Simulation summary

According to HSE06, tetragonal FOY has a calculated bandgap of 6.64 eV. Experimentally, FOY (R-3m) has a band gap of 7.2 eV (powder). At the r²SCAN level, Pt$_2$Ta (Immm, No. 71) shows a shear elastic modulus of 112 GPa and a Young's modulus of 297 GPa. According to r²SCAN, Cd$_2$GeP$_4$ (Pnma, No. 62) has a B$_0$ of 62 GPa. At the r²SCAN level, the (010) surface plane of AlGa$_3$O$_6$ (Cm, No. 8) shows a surface energy of 1.87 J/m². According to r²SCAN+rVV10, MgIn2Se4 (R-3m) has a density of 4.98 g/cm³, a ΔE vs. competing phases of -11 meV atom⁻¹ and an atomization energy per atom of 3.47 eV atom⁻¹. According to HSE06, α-CsFO$_2$S (Pnma, No. 62) has a calculated bandgap of 6.14 eV. According to r²SCAN, Cu$_2$Te$_3$Zr (C2/m, No. 12) has a calculated direct band gap of 0.24 eV. According to r²SCAN, CrO$_6$Sr$_2$Ta (Fm-3m, No. 225) has a density of 6.83 g/cm³, a ΔE vs. competing phases of -63 meV atom⁻¹ and an atomization energy per atom of 6.36 eV atom⁻¹. According to r²SCAN, anti-CdI2-type OTi$_2$ has a surface energy of the most stable facet and termination of 1.82 J/m² and a Φ (lowest-energy face, lowest-energy termination) of 3.50 eV. According to r²SCAN+rVV10, the (100) surface plane of CsLaTe$_3$Zn (Cmcm, No. 63) (atoms: as cut) has a VBM depth below vacuum (semi-local functional) of 4.56 eV and a depth of the conduction band minimum below the vacuum level in semilocal DFT of 2.75 eV. According to HSE06, Cd$_2$CuGaTe$_4$ (Pmn2$_1$, No. 31) has a calculated direct band gap of 1.34 eV and a calculated energy gap including spin-orbit interaction of 1.08 eV. According to r²SCAN+D4, AlGeSe (R-3m) has an exfoliation energy of 12.6 meV/Å^2. At the r²SCAN level, B$_2$Co$_2$La (I4/mmm, No. 139) shows an atomic volume of 13.2 Å3/atom. According to r²SCAN, the (211) surface plane of Cd$_5$S$_4$Te (I-4, No. 82) has a surface energy of 0.55 J/m². According to r²SCAN, Na6PdSn2 (R-3m) has a formation enthalpy of -0.23 eV atom⁻¹. According to r²SCAN, a neutral Nb vacancy in NbPt2Zn (P4/mmm) (Nb-rich) has a ΔE$_f$ of 2.53 eV. According to HSE06, N$_4$Ta$_2$Zn (Fd-3m, No. 227) has a calculated direct band gap of 1.13 eV. According to HSEsol, ClHg$_{27}$S$_{26}$ (F-43m, No. 216) has a net spin moment of 0.00 μ_B/atom. At the r²SCAN+rVV10 level, SrZrGe2O7 (P21/c) shows an atomic volume of 14.1 Å3/atom. At the r²SCAN+rVV10 level, O$_{10}$Pr$_3$Re$_2$ (C2/m, No. 12) shows a formation enthalpy of -2.85 eV atom⁻¹. According to r²SCAN, the (221) surface of Mn3Ru (Cmcm) has a surface energy of 2.00 J/m². According to r²SCAN0, Ba24Sr7LaO32 (R3m) has a formation enthalpy of -2.77 eV atom⁻¹. At the PBEsol level, Cu$_2$Sb (P4/nmm, No. 129) shows a density of 8.74 g/cm³, a ΔE vs. competing phases of 7 meV atom⁻¹ and a N(E$_F$) of 0.29 per eV per atom. Measurements on it find a density of 8.42 g/cm³ (cuprostibite, calculated from cell, natural mineral, X-ray). At the r²SCAN level, the (221) surface plane of AuCu3-type Sn$_3$Y (Pm-3m, No. 221) shows a surface energy of 0.50 J/m².